First-principles data

With DFT-PBEsol, we obtain for monoclinic Ga4PAsBiSb (space group #8) (superlattice period 2 + 2) (remark: doubtful: the k-mesh, or the interpolation on it, may be too coarse) a density of electronic states g(E) within roughly 0.4 eV on either side of the Fermi level of 0.087 states/eV per atom.

Calculations on a sheet of WSeTe (two layers, turned 180°, Te over a hollow) with PBE+D3(BJ) yield a unit cell dimension a of 3.390 Å, a nearest-neighbor distance averaged over all atoms of 2.603 Å, a thickness t measured between outermost atomic centres of 10.28 Å and a distance between the centres of the two layers of 6.766 Å.

Calculations on tetragonal BaTiO3 with DFT-PBE yield a volume per atom of 13.4 A^3/atom. In experiments on it, the volume is 12.81 Å³/atom (298 K, diffraction).

With r2SCAN+rVV10, we obtain for orthorhombic InGa2N3 (space group #44) a directionally averaged hole effective mass (harmonic mean) of 0.246 m_0.

Calculations on orthorhombic V2NbCN2 (space group #38) with DFT (LDA) (remark: doubtful: it includes the strain energy of another functional's geometry) yield a ΔEf of -0.96 eV per atom.

Calculations on orthorhombic MnFeCo6 (space group #25) (superlattice period 1 + 1) with PET-OMat-S (machine-learned potential) yield a volume per atom of 10.7 A^3/atom.

Calculations on AlGaAs2 (space group P3m1) (3 + 3 superlattice) with GLLB-SC yield a directionally averaged hole effective mass (harmonic mean) of 0.219 m_0.

With HSE06@PBE, we obtain for a sheet of InGaTe2 a calculated Eg (direct) of 2.058 eV.

With SevenNet-0 (machine-learned potential), we obtain for orthorhombic Cd2ZnSeSTe (space group #31) (superlattice period 2 + 2) a volume per atom of 28.4 A^3/atom.

With DFT-PBEsol, we obtain for sinoite (Si2N2O) a directionally averaged hole effective mass (harmonic mean) of 2.342 m_0.

Calculations on tetragonal Cu6PdRhN2 (space group #123) (superlattice period 1 + 1) with DFT-PBE yield a ΔEf of 0.22 eV per atom.

Calculations on a nanosheet of InTe (2L, parallel, top-layer Te over bottom-layer In) with DFT (LDA) (remark: doubtful) yield an ionization potential (IP) of 5.18 eV.

With vdW-DF-cx, we obtain for a nanosheet of Bi2Se2Te (2L, θ = 180°, Se atop Se) a bilayer E_bind per unit area of 0.204 J m⁻².

With MS2, we obtain for a nanosheet of GeSb2S4 (remark: doubtful: it includes the strain energy of another functional's geometry) a ΔEf of -0.19 eV per atom.

Calculations on monoclinic InAlGaN2Sb (space group #8) (superlattice period 1 + 1) with MACE-MPA-0 (machine-learned potential) yield a ΔEf of -0.32 eV per atom.

With PET-MAD-S 1.6 (machine-learned potential), we obtain for monoclinic CuAgAl2Se4 (space group #7) (superlattice period 2 + 2) a Hill shear modulus of 22.14 GPa and a polycrystalline Young's modulus (Hill) of 59.16 GPa.